As3 Ba2 Br1 P4 (space group No. 11), temperature: 300 by Boltzmann equation in r2SCAN+rVV10 → average lattice thermal conductivity at 300 K from the Boltzmann transport equation with r2SCAN 0.52 W/(m·K)
K1 S4 Sc1 Zn2 (space group No. 164), temperature: 300 by Boltzmann equation in r2SCAN → average lattice thermal conductivity at 300 K from the Boltzmann transport equation with r2SCAN 6.42 W/(m·K)
N2 Na1 Re1 (space group No. 187), temperature: 300 by Boltzmann equation in r2SCAN → average lattice thermal conductivity at 300 K from the Boltzmann transport equation with r2SCAN 71.03 W/(m·K), r2SCAN BTE coherent share of κ_lat at 300 K 0.0 %
Bi2 O5 Ti1 (space group No. 36), temperature: 300 by Boltzmann equation in r2SCAN → average lattice thermal conductivity at 300 K from the Boltzmann transport equation with r2SCAN 1.35 W/(m·K)
Na1 Rh1 S2 (space group No. 166), temperature: 300 by Boltzmann equation in r2SCAN → average lattice thermal conductivity at 300 K from the Boltzmann transport equation with r2SCAN 9.82 W/(m·K), smallest principal value of the lattice thermal conductivity tensor at 300 K calculated with the r²SCAN functional 2.82 W/(m·K), maximum-to-minimum directional phonon thermal conductivity ratio at 300 K from the r²SCAN functional 4.7, mode-averaged phonon linewidth normalized by frequency at 300 K with the r2SCAN meta-GGA 1.6 %, r2SCAN BTE coherent share of κ_lat at 300 K 1 %
Mg1 S4 Sc2 (space group No. 164), temperature: 300 by Boltzmann equation in r2SCAN → average lattice thermal conductivity at 300 K from the Boltzmann transport equation with r2SCAN 7.60 W/(m·K), smallest principal value of the lattice thermal conductivity tensor at 300 K calculated with the r²SCAN functional 5.79 W/(m·K), maximum-to-minimum directional phonon thermal conductivity ratio at 300 K from the r²SCAN functional 1.5, mode-averaged phonon linewidth normalized by frequency at 300 K with the r2SCAN meta-GGA 1.3 %, r2SCAN BTE coherent share of κ_lat at 300 K 5 %
3R delafossite YCuO2, temperature: 300, grain: 20 by Boltzmann equation in r2SCAN → average lattice thermal conductivity at 300 K from the Boltzmann transport equation with r2SCAN 20.07 W/(m·K), lattice contribution to the thermal conductivity along the least conducting axis at 300 K, calculated by solving the BTE with the r²SCAN functional 18.30 W/(m·K), lattice thermal conductivity anisotropy ratio κ_max/κ_min at 300 K (BTE, r2SCAN) 1.29, average relative linewidth ⟨Γ/ω⟩ at 300 K from the r2SCAN phonon Boltzmann equation 1.8 %, r2SCAN BTE coherent share of κ_lat at 300 K 1 %, r2SCAN lattice thermal conductivity at 300 K for a grain size of 20 nm 5.2 W/(m·K)
O3-NaRhO2, temperature: 300, grain: 20 by Boltzmann equation in r2SCAN → average lattice thermal conductivity at 300 K from the Boltzmann transport equation with r2SCAN 40.08 W/(m·K), lattice contribution to the thermal conductivity along the least conducting axis at 300 K, calculated by solving the BTE with the r²SCAN functional 9.34 W/(m·K), lattice thermal conductivity anisotropy ratio κ_max/κ_min at 300 K (BTE, r2SCAN) 5.94, average relative linewidth ⟨Γ/ω⟩ at 300 K from the r2SCAN phonon Boltzmann equation 1.0 %, r2SCAN BTE coherent share of κ_lat at 300 K 0.0 %, r2SCAN lattice thermal conductivity at 300 K for a grain size of 20 nm 11.3 W/(m·K)
Ce1 Ni1 Pb1 (space group No. 216), temperature: 300 by Boltzmann equation in r2SCAN → average lattice thermal conductivity at 300 K from the Boltzmann transport equation with r2SCAN 7.31 W/(m·K)
Cl1 N3 Sr2 U1 (space group No. 187), temperature: 300 by Boltzmann equation in r2SCAN → average lattice thermal conductivity at 300 K from the Boltzmann transport equation with r2SCAN 5.10 W/(m·K), smallest principal value of the lattice thermal conductivity tensor at 300 K calculated with the r²SCAN functional 2.18 W/(m·K), maximum-to-minimum directional phonon thermal conductivity ratio at 300 K from the r²SCAN functional 3.0, mode-averaged phonon linewidth normalized by frequency at 300 K with the r2SCAN meta-GGA 1.7 %, r2SCAN BTE coherent share of κ_lat at 300 K 2 %
SrCdAsF (space group P4/nmm), temperature: 300 by Boltzmann equation in r2SCAN+rVV10 → average lattice thermal conductivity at 300 K from the Boltzmann transport equation with r2SCAN 2.81 W/(m·K)
Ba1 S3 (space group No. 113), temperature: 300 by Boltzmann equation in r2SCAN → average lattice thermal conductivity at 300 K from the Boltzmann transport equation with r2SCAN 1.78 W/(m·K), smallest principal value of the lattice thermal conductivity tensor at 300 K calculated with the r²SCAN functional 1.67 W/(m·K), maximum-to-minimum directional phonon thermal conductivity ratio at 300 K from the r²SCAN functional 1.1, mode-averaged phonon linewidth normalized by frequency at 300 K with the r2SCAN meta-GGA 3.6 %, r2SCAN BTE coherent share of κ_lat at 300 K 5 %
VO(PO4) (space group P4/n) by Boltzmann equation in r2SCAN+rVV10 → average lattice thermal conductivity at 300 K from the Boltzmann transport equation with r2SCAN 10.29 W/(m·K)
Ca1 In2 Te4 (space group No. 66), temperature: 300 by Boltzmann equation in r2SCAN+rVV10 → average lattice thermal conductivity at 300 K from the Boltzmann transport equation with r2SCAN 0.79 W/(m·K), lattice contribution to the thermal conductivity along the least conducting axis at 300 K, calculated by solving the BTE with the r²SCAN functional 0.60 W/(m·K), lattice thermal conductivity anisotropy ratio κ_max/κ_min at 300 K (BTE, r2SCAN) 1.85
AlRhO3 (space group P63/mmc), temperature: 300, grain: 20 by Boltzmann equation in r2SCAN → average lattice thermal conductivity at 300 K from the Boltzmann transport equation with r2SCAN 98.93 W/(m·K), r2SCAN lattice thermal conductivity at 300 K for a grain size of 20 nm 19.4 W/(m·K)
β-Al2TiO5 (space group No. 63), temperature: 300, grain: 20 by Boltzmann equation in r2SCAN → average lattice thermal conductivity at 300 K from the Boltzmann transport equation with r2SCAN 12.52 W/(m·K), lattice contribution to the thermal conductivity along the least conducting axis at 300 K, calculated by solving the BTE with the r²SCAN functional 11.15 W/(m·K), lattice thermal conductivity anisotropy ratio κ_max/κ_min at 300 K (BTE, r2SCAN) 1.19, average relative linewidth ⟨Γ/ω⟩ at 300 K from the r2SCAN phonon Boltzmann equation 2.4 %, r2SCAN BTE coherent share of κ_lat at 300 K 7 %, r2SCAN lattice thermal conductivity at 300 K for a grain size of 20 nm 4.6 W/(m·K); vs expt.: thermal conductivity 2 W/(m K) (orthorhombic, ceramic, 293 K)
Dy3AgSiSe7 (space group P63), temperature: 300 by Boltzmann equation in r2SCAN+rVV10 → average lattice thermal conductivity at 300 K from the Boltzmann transport equation with r2SCAN 1.12 W/(m·K), lattice contribution to the thermal conductivity along the least conducting axis at 300 K, calculated by solving the BTE with the r²SCAN functional 0.90 W/(m·K), lattice thermal conductivity anisotropy ratio κ_max/κ_min at 300 K (BTE, r2SCAN) 1.75, mean relative phonon linewidth at 300 K (dispersion-corrected r2SCAN) 2.0 %, off-diagonal share of the phonon thermal conductivity at 300 K (r2SCAN including dispersion interactions) 18 %
Ba1 Ga2 Se4 (space group No. 66), temperature: 300 by Boltzmann equation in r2SCAN → average lattice thermal conductivity at 300 K from the Boltzmann transport equation with r2SCAN 2.33 W/(m·K), smallest principal value of the lattice thermal conductivity tensor at 300 K calculated with the r²SCAN functional 1.37 W/(m·K), maximum-to-minimum directional phonon thermal conductivity ratio at 300 K from the r²SCAN functional 2.9, mode-averaged phonon linewidth normalized by frequency at 300 K with the r2SCAN meta-GGA 1.6 %, r2SCAN BTE coherent share of κ_lat at 300 K 4 %
KZnP (space group P63/mmc), temperature: 300 by Boltzmann equation in r2SCAN → average lattice thermal conductivity at 300 K from the Boltzmann transport equation with r2SCAN 6.34 W/(m·K)
Cl2 O2 Pt1 Se2 Tm2 (space group No. 164), temperature: 300 by Boltzmann equation in r2SCAN+rVV10 → average lattice thermal conductivity at 300 K from the Boltzmann transport equation with r2SCAN 26.63 W/(m·K), lattice contribution to the thermal conductivity along the least conducting axis at 300 K, calculated by solving the BTE with the r²SCAN functional 1.13 W/(m·K), κ_lat anisotropy (most conductive over least conductive direction) at T = 300 K in r2SCAN with a dispersion correction 34.9, mean relative phonon linewidth at 300 K (dispersion-corrected r2SCAN) 0.7 %, r2SCAN BTE coherent share of κ_lat at 300 K 0.0 %
As2 Pd1 Rb1 Tl1 (space group No. 63), temperature: 300 by Boltzmann equation in r2SCAN+rVV10 → average lattice thermal conductivity at 300 K from the Boltzmann transport equation with r2SCAN 0.41 W/(m·K), lattice contribution to the thermal conductivity along the least conducting axis at 300 K, calculated by solving the BTE with the r²SCAN functional 0.35 W/(m·K), lattice thermal conductivity anisotropy ratio κ_max/κ_min at 300 K (BTE, r2SCAN) 1.49
Cs2 O7 U2 (space group No. 12), temperature: 300 by Boltzmann equation in r2SCAN → average lattice thermal conductivity at 300 K from the Boltzmann transport equation with r2SCAN 1.46 W/(m·K)
LaAlO3 (space group Imma), temperature: 300, grain: 20 by Boltzmann equation in r2SCAN → average lattice thermal conductivity at 300 K from the Boltzmann transport equation with r2SCAN 10.64 W/(m·K), lattice contribution to the thermal conductivity along the least conducting axis at 300 K, calculated by solving the BTE with the r²SCAN functional 9.60 W/(m·K), lattice thermal conductivity anisotropy ratio κ_max/κ_min at 300 K (BTE, r2SCAN) 1.17, average relative linewidth ⟨Γ/ω⟩ at 300 K from the r2SCAN phonon Boltzmann equation 2.1 %, r2SCAN BTE coherent share of κ_lat at 300 K 7 %, r2SCAN lattice thermal conductivity at 300 K for a grain size of 20 nm 7.0 W/(m·K); vs expt.: LaAlO3 (R-3c): thermal conductivity 11.5 W/(m K) (295 K, dc heated bar)
LiCu2VS4 (space group P-42m), temperature: 300 by Boltzmann equation in r2SCAN → average lattice thermal conductivity at 300 K from the Boltzmann transport equation with r2SCAN 5.73 W/(m·K), average relative linewidth ⟨Γ/ω⟩ at 300 K from the r2SCAN phonon Boltzmann equation 2.4 %, r2SCAN BTE coherent share of κ_lat at 300 K 3 %
double perovskite Sr2YSbO6 by Boltzmann equation in r2SCAN → average lattice thermal conductivity at 300 K from the Boltzmann transport equation with r2SCAN 3.38 W/(m·K)
Rb1 Sc5 Te8 (space group No. 12) by Boltzmann equation in r2SCAN+rVV10 → average lattice thermal conductivity at 300 K from the Boltzmann transport equation with r2SCAN 1.06 W/(m·K)
Cu2 K1 S4 V1 (space group No. 40), temperature: 300 by Boltzmann equation in r2SCAN → average lattice thermal conductivity at 300 K from the Boltzmann transport equation with r2SCAN 0.44 W/(m·K)
Cu1 Li1 P2 Th1 (space group No. 164), temperature: 300 by Boltzmann equation in r2SCAN → average lattice thermal conductivity at 300 K from the Boltzmann transport equation with r2SCAN 3.92 W/(m·K)
NbS2F2 (space group P-1), temperature: 300 by Boltzmann equation in r2SCAN+rVV10 → average lattice thermal conductivity at 300 K from the Boltzmann transport equation with r2SCAN 13.63 W/(m·K), lattice contribution to the thermal conductivity along the least conducting axis at 300 K, calculated by solving the BTE with the r²SCAN functional 2.17 W/(m·K), κ_lat anisotropy (most conductive over least conductive direction) at T = 300 K in r2SCAN with a dispersion correction 10.9, mean relative phonon linewidth at 300 K (dispersion-corrected r2SCAN) 1.1 %, r2SCAN BTE coherent share of κ_lat at 300 K 1 %
O2 S1 Se1 Th2 (space group No. 129), temperature: 300 by Boltzmann equation in r2SCAN → average lattice thermal conductivity at 300 K from the Boltzmann transport equation with r2SCAN 6.72 W/(m·K)
As1 Fe1 S1 (space group No. 14), temperature: 300, grain: 50 by Boltzmann equation in r2SCAN → average lattice thermal conductivity at 300 K from the Boltzmann transport equation with r2SCAN 30.39 W/(m·K), r2SCAN lattice thermal conductivity at 300 K for a grain size of 50 nm 11.3 W/(m·K)